Simulation summary

formula, symmetry, case, theory, remark, result, measured
Sr2NbTiO6, P4/mmm, -, r2SCAN, -, density of states N(E) averaged over approximately E_F ± 0.2 eV 0.217 states/eV per atom, -
YScIn2N4, Cm, -, PBEsol0, -, theoretical band gap 2.76 eV, -
ordered Hf0.75Zr0.25O2, I-42m, -, PBEsol, -, static k value 58.8, -
quartz (SiO2), P3221, (11-20) in-plane biaxial strain of +1.5%, PET-MAD-S 1.6 (machine-learned potential), -, ΔE vs. the undeformed cell 1.897 meV per atom; avg. in-plane stress (+ = tension) 1.598 GPa, -
Ge2 Ni1, Cmce, (001) in-plane biaxial strain of +1%, SevenNet-0 (machine-learned potential), -, average volume per atom 15.4 Å³/atom, -
C1 Mn3 Sn1, Pm-3m, (001) in-plane biaxial strain of +2%, PET-OMat-S (machine-learned potential), -, ΔE vs. the undeformed cell 6.791 meV per atom; avg. in-plane stress (+ = tension) 3.878 GPa, -
Mo1 Te2, -, "2D form, in-plane uniaxial ε = +0.75%, ⊥ shortest lattice translation", PW91, -, density of states N(E) averaged over approximately E_F ± 0.2 eV 0.241 states/eV per atom, -
Co1 Pd1, Pmmn, -, PBEsol, -, lattice constant a 2.637 Å; unit-cell parameter b 3.545 Å; cell parameter along the c axis 5.425 Å; crystallographic density D_x 10.83 g/cc; average nearest-neighbour interatomic distance 2.499 Å; shortest Co–neighbor distance in the first coordination shell 2.488 Å, -
Bi2 Ni1 Zn1, P-3m1, -, MACE-MPA-0 (machine-learned potential), -, single-crystal elastic constant C44 35.57 GPa; Poisson's ratio (Voigt–Reuss–Hill average) 0.305; longitudinal sound velocity v_l (polycrystalline) 3.146 km/s; polycrystalline transverse sound velocity 1.666 km/s; elastic-constant Debye temperature T_D 196.5 K, -
Ba2 Nb2 O12 Sr1 Zr2, R-3m, -, PBE, -, average volume per atom 14.8 Å³/atom, -
Bi2 Fe1 O6 Sc1, R3, -, PBEsol, doubtful, m_e* 3.48 m₀, -
Ge2 N4 Si1, P21/m, (001) in-plane biaxial strain of -3%, PBE, -, average volume per atom 11.5 Å³/atom, -
cubic Rb2Se, -, -, PBEsol+D3(BJ), -, average high-frequency dielectric constant 3.385; directionally averaged long-wavelength refractive index 1.840; n_e − n_o 0.000, -
SnWO5, I4mm, -, PBE, -, theoretical direct band gap 2.325 eV, -
ordered Cd0.5Zn0.5Te, Cm, (001) in-plane biaxial strain of -1.5%, PBEsol, -, average volume per atom 30.5 Å³/atom, -
ordered Hf0.5Ti0.5O2, C2/m, ordered C2/m structure with 75% unlike-atom pairs, HSE06, -, theoretical band gap 4.26 eV, "Hf0.5Ti0.5O2 (orthorhombic, Pbcn): optical gap 3.42 eV (film, annealed, indirect allowed transition, XPS Hf:Ti 0.38:0.62, optical absorption)"
rock-salt CsH, Fm-3m, -, HSE06, -, theoretical band gap 2.80 eV, band gap 4.4 eV (at zero pressure)
Ge1 S1 Se1, P21/m, -, PBE+D3(BJ), -, Ge-site bond length averaged over the 6 nearest neighbours 2.494 Å, -
Al2 Hf1 Mg1 O6, R32, -, SCAN, -, m_e* 0.54 m₀, -
B1 Nb4 P1 Se2, P-3m1, constrained to the Nb4BPS2 lattice, PBE, -, average nearest-neighbour interatomic distance 2.417 Å; Se-site bond length averaged over the 6 nearest neighbours 2.628 Å, -
As2 Ga1 In2 P1, Cm, -0.5% uniaxial strain parallel to [001], MACE-MPA-0 (machine-learned potential), -, average volume per atom 26.6 Å³/atom, -
ferroelectric orthorhombic HfO2, -, -, PBE, -, average volume per atom 11.4 Å³/atom, HfO2 (P21/c): volume 11.53 Å³/atom (diffraction)
Ge2SbGaTe5, P3m1, +1.6% biaxial strain in the (0001) plane, PBEsol, doubtful, density of states N(E) averaged over approximately E_F ± 0.2 eV 0.252 states/eV per atom, -
Hf2 Nb1 O8 Zr1, Pmm2, -, PET-OMat-S (machine-learned potential), -, average volume per atom 11.2 Å³/atom, -